1. RuRh (C2/m), -0.8% biaxial strain in the (100) plane: PBE average volume per atom 13.7 Å^3/atom
2. Cd$_4$MnS$_5$ (R3m), -2% isotropic strain within the (0001) plane: LDA average volume per atom 22.7 Å^3/atom
3. ordered Ta$_{0.5}$Nb$_{0.5}$C (P4/mmm), +1.5% isotropic strain within the (110) plane: LDA average volume per atom 11.2 Å^3/atom
4. alpha-quartz BeF2 (P3121): PBEsol average volume per atom 11.3 Å^3/atom [measured: volume = 11.21 Å³/atom (100 K, diffraction)]
5. ordered In$_{0.5}$Al$_{0.5}$As$_{0.5}$Sb$_{0.5}$ (Pm): WC average volume per atom 29.0 Å^3/atom
6. Bi2TiAlO6 (Fm-3m), at 3 GPa: r2SCAN average volume per atom 11.3 Å^3/atom
7. ordered W$_{0.5}$Mo$_{0.5}$O$_3$ (P4/nmm), +1% isotropic strain within the (001) plane: PBE average volume per atom 14.6 Å^3/atom
8. SnSi$_2$O$_6$ (C2), +1.5% isotropic strain within the (001) plane: rigid-ion Morse (force field) average volume per atom 15.2 Å^3/atom
9. Pt$_2$CoNiAl$_4$ (P4/mmm): PBEsol average volume per atom 13.0 Å^3/atom
10. TaTi$_2$VSi$_4$ (Pmm2), at a pressure of 12 GPa: PBEsol average volume per atom 13.3 Å^3/atom
11. CaY (Pm-3m): PBE average volume per atom 35.7 Å^3/atom
12. ordered Hf$_{0.25}$Zr$_{0.5}$Ti$_{0.25}$O$_2$ (Pmm2): PBE average volume per atom 11.2 Å^3/atom